Task: estimate the LDA result for AlB3N3P [Cm, #8] (uniaxial strain ε = -1.5% along [001]).
Answer: a 19.84 Å, lattice constant b 2.676 Å, c lattice constant 5.099 Å, mass density 3.329 g/cc, mean distance to the closest neighbouring atom 1.623 Å and shortest N–X distance (X in the first shell) 1.486 Å

Q: What does r²SCAN give for B1 OZn (uniaxial strain ε = +2% along [110]) (remark: without LO-TO splitting)?
A: The highest phonon wavenumber at q = 0 (without LO–TO splitting) is 273 cm⁻¹.
Measurements on OZn (P63mc) find a highest zone-centre phonon of 552 cm⁻¹ (the silent B1 mode, at 10 K, by inelastic neutron scattering, on a single crystal).

Task: estimate the GLLB-SC result for cubic K3Bi [Fm-3m].
Answer: calculated lowest direct bandgap 1.856 eV

Task: estimate the PET-OMat-S (machine-learned potential) result for As3GaIn2 [Cm, #8] (ordered Imm2 structure).
Answer: mean atomic volume 27.6 A^3/atom

Q: What does GGA-PBEsol give for Bi2Ga2InP [I-4m2, #119] (biaxially strained by +1.5% in the (001) plane)?
A: The a is 4.385 Å, the c lattice constant is 18.48 Å, the mass density is 6.570 g/cc, the mean distance to the closest neighbouring atom is 2.630 Å, the shortest P–X distance (X in the first shell) is 2.500 Å and the maximum distance from P to its first-shell neighbors is 2.500 Å.

Q: What does GGA-PBE give for AgF4Y [R-3m, #166]?
A: The calculated E_gap is 2.38 eV.

Task: estimate the PET-OMat-S (machine-learned potential) result for Ga2N7Sc5 [R-3m, #166].
Answer: bulk modulus 195 GPa

Q: What does r²SCAN give for PdSi3Ti2V2 [Pm, #6] (uniaxial strain ε = +1% along [001])?
A: The maximum distance from Pd to its first-shell neighbors is 3.033 Å and the mean strain normal to the load axis is -0.320 %.

Task: estimate the LDA result for ordered Hf0.25Ti0.75Si [Pm, #6].
Answer: density of states N(E) averaged over approximately EF ± 0.4 eV 0.370 states/eV per atom

Q: What does PET-MAD-S 1.6 (machine-learned potential) give for W3GeSi5 [Imm2]?
A: The frequency of the lowest Γ-point optical mode (negative values denote imaginary frequencies) is 132.3 cm⁻¹.

Task: estimate the LDA result for 4H-CSi [P63mc, #186].
Answer: calculated lowest direct bandgap 3.291 eV
In experiments on CSi (cubic, F-43m), the smallest direct gap is 6.0 eV (300 K).

Task: estimate the GGA-PBE result for ordered Ga0.5Al0.5N [P3m1, #156] (uniaxial strain ε = -0.5% along [1-100]).
Answer: calculated lowest direct bandgap 2.883 eV

Q: What does GGA-PBEsol give for AsGa3PSb [P3m1, #156]?
A: The mean atomic volume is 23.7 A^3/atom.

Q: What does GGA-PBEsol give for a sheet of Fe2SbPSe6 (+3% biaxial strain in its plane) (remark: doubtful)?
A: The electron work function is 4.60 eV.

Q: What does GGA-PBE give for IrPtSi2 [P21/m, #11] (biaxially strained by -3.6% in the (001) plane)?
A: The a is 5.276 Å, the lattice constant b is 3.451 Å, the c lattice constant is 6.294 Å, the mass density is 12.85 g/cc, the mean distance to the closest neighbouring atom is 2.409 Å and the shortest Si–X distance (X in the first shell) is 2.394 Å.

Q: What does SevenNet-0 (machine-learned potential) give for L12 Ni3Si (remark: without LO-TO splitting)?
A: The highest phonon wavenumber at q = 0 (without LO–TO splitting) is 280 cm⁻¹.

Task: estimate the GGA-PBEsol result for O4PbSi [Cmmm, #65].
Answer: mean distance to the closest neighbouring atom 1.857 Å, a 6.463 Å, lattice constant b 6.626 Å, c lattice constant 3.032 Å and ⟨dNN⟩ (Pb site, 6-fold coordination) 2.143 Å

Q: What does PET-OMat-S (machine-learned potential) give for AuCl2Na [Amm2, #38]?
A: The mean atomic volume is 23.2 A^3/atom.

Q: What does r2SCAN+rVV10 give for a sheet of GeSb2SeTe3 (+2% uniaxial strain along a shortest lattice vector) (remark: doubtful)?
A: The ionization potential is 6.04 eV.

Q: What does PBE0@PBE give for AsBaCaO6Y [F-43m, #216]?
A: The calculated lowest direct bandgap is 5.933 eV.

Task: estimate the GGA-PBEsol result for Ti6Ni16Ge7 [Fm-3m] (+2.4% biaxial strain in the (110) plane).
Answer: density of states N(E) averaged over approximately EF ± 0.4 eV 0.730 states/eV per atom, strain energy 13.81 meV atom⁻¹ and mean biaxial stress (tension positive) 7.101 GPa

Q: What does GGA-PBE give for C5Hf2NbTi2 [R3m, #160] (biaxially strained by -0.75% in the (0001) plane)?
A: The a is 3.159 Å, the c lattice constant is 38.98 Å, the mass density is 8.957 g/cc, the mean distance to the closest neighbouring atom is 2.221 Å, the shortest C–X distance (X in the first shell) is 2.193 Å and the maximum distance from C to its first-shell neighbors is 2.298 Å.

Task: estimate the PBE+D3(BJ) result for ordered Bi2Se0.75Te0.25 [P3m1, #156].
Answer: calculated E_gap 0.00 eV

Q: What does MACE-MPA-0 (machine-learned potential) give for orthorhombic GeNi (biaxially strained by -2% in the (001) plane)?
A: The strain energy is 6.359 meV atom⁻¹ and the mean biaxial stress (tension positive) is -3.772 GPa.

Q: What does RPBE give for SeSn [P63/mmc, #194] (remark: doubtful: it includes the strain energy of another functional's geometry)?
A: The formation enthalpy is -0.29 eV/atom.
In the lab, SeSn (SOL-B) shows a formation enthalpy of -22.6 kcal/mol (298 K).

Task: estimate the GGA-PBEsol result for AlCo [P213, #198] (+3.6% biaxial (111) strain at constant perpendicular cell length).
Answer: density of states N(E) averaged over approximately EF ± 0.2 eV 0.906 states/eV per atom, strain energy 35.14 meV atom⁻¹ and mean biaxial stress (tension positive) 12.24 GPa

Task: estimate the GGA-PBEsol result for Heusler Fe2MnSi (uniaxial strain ε = -2% along [111]).
Answer: mean atomic volume 10.4 A^3/atom
Measurements on unstrained Fe2MnSi (Fm-3m) find a volume of 10.92 Å³/atom (diffraction).

Q: What does TASK give for Br2Hg [P42/nmc, #137] (biaxially strained by -3% in the (001) plane)?
A: The calculated E_gap is 2.57 eV.
In the lab, unstrained Br2Hg (Cmc21) shows a band gap of 3.6 eV (diffuse reflectance).

Q: What does GGA-PBE give for B20 NiSi?
A: The density of states N(E) averaged over approximately EF ± 0.2 eV is 0.346 states/eV per atom.

Q: What does PBE0@PBE give for As2Ge2Te5 [P-3m1, #164] (uniaxial ε_[11-20] = +3%, ε⊥ = 0) (remark: doubtful: the step to a band edge, which was taken from another method's bands, may not hold here)?
A: The calculated lowest direct bandgap is 1.116 eV.

Q: What does LDA give for CsCl-type MnPt (remark: not the ground state)?
A: The mean atomic volume is 14.1 A^3/atom.
Measurements on MnPt (P4/mmm) find a volume of 14.66 Å³/atom (diffraction).

Task: estimate the GGA-PBEsol result for C11b Si2W (biaxially strained by -2.4% in the (001) plane).
Answer: strain component in the direction normal to (001) 0.972 %